First-principles data

Formula, Symmetry, System, Theory, Remark, Result, expt.
cubic LaFeO3 (lanthanum orthoferrite), Pm-3m, -, PBEsol, -, volume 11.0 Å³/atom, LaFeO3 (Pnma): volume = 12.11 Å³/atom (diffraction)
cubic Ti4C3N, Pm-3m, -, PBEsol, -, density of states within about 0.2 eV of the Fermi level 0.225 states/eV per atom, -
tetragonal Al2Ba, P4/nmm, -, r2SCAN, -, lowest optical phonon at the zone centre (negative if imaginary) 79.22 cm⁻¹, -
monoclinic GeSi2O6, C2, -0.5% equibiaxial strain in (001), PBE, -, lattice constant a 8.763 Å; lattice constant b 4.980 Å; lattice constant c 5.586 Å; density 3.063 g/cm³; mean distance to the nearest neighbour 1.644 Å; shortest distance from Ge to its first shell of neighbours 1.752 Å, -
CrTaC2, P4/mmm, -, PBE, -, longitudinal speed of sound in a polycrystal 7.067 km/s; transverse speed of sound in a polycrystal 4.216 km/s; elastic Debye temperature 637.6 K, -
monoclinic Sn2In2Cu, C2/c, -, PBEsol, -, volume 22.9 Å³/atom, -
Re3Co5, Pmm2, -, MACE-MPA-0 (machine-learned potential), without LO-TO splitting, highest zone-center phonon 224 cm-1, -
In2YAlN4, P3m1, -, SevenNet-0 (machine-learned potential), -, shear modulus (Hill average) 41.27 GPa; Young's modulus (Hill average) 110.9 GPa; elastic constant C11 180.6 GPa; elastic constant C12 89.76 GPa; elastic constant C13 82.03 GPa; elastic constant C33 197.4 GPa, -
BC8 germanium, -, -1.5% equibiaxial strain in (110), GFN1-xTB (tight binding), -, volume 22.2 Å³/atom, "unstrained Ge (Fd-3m): volume = 22.64 Å³/atom (298 K, diffraction)"
L12 SnPt3, -, -, PET-MAD-S 1.6 (machine-learned potential), -, shear modulus (Hill average) 48.66 GPa; Young's modulus (Hill average) 133.8 GPa; elastic constant C11 217.9 GPa; elastic constant C12 157.1 GPa; elastic constant C44 66.70 GPa; Poisson's ratio (Hill average) 0.374, -
half-Heusler titanium cobalt antimonide, F-43m, at 6 GPa, PBEsol, -, computed band gap 1.15 eV, -
tetragonal Mn2MgCa2O7, I4/mmm, -, PBE+U, -, lattice constant a 3.736 Å; lattice constant c 19.23 Å, -
Al4AsP3, P-43m, +1.5% biaxial strain in the (111) plane, PBE, -, computed band gap 1.23 eV, -
HgZnSe2, P3m1, -, LDA, -, volume 24.8 Å³/atom, -
monoclinic Cd2ScKF8, Cm, uniaxial strain ε = +1.5% along [010], HSE06, -, computed band gap 5.66 eV, -
rhombohedral ordered Sn0.5Ge0.5Te, R-3m, -0.8% equibiaxial strain in (0001), r2SCAN, -, lattice constant a 4.323 Å; lattice constant c 21.58 Å; density 6.370 g/cm³; mean distance to the nearest neighbour 3.041 Å; shortest distance from Ge to its first shell of neighbours 3.004 Å; longest distance from Ge to its first shell of neighbours 3.004 Å, -